orthorhombic ZrGeO₄ [#59]; rigid-ion Morse (force field); volume: 10.9 Å³ per atom [expt.: ZrGeO4 (I41/a): volume = 10.41 Å³/atom (diffraction)]
orthorhombic Sn₂CdPb₃Se₆ [#65]; DFT-PBEsol; volume: 26.7 Å³ per atom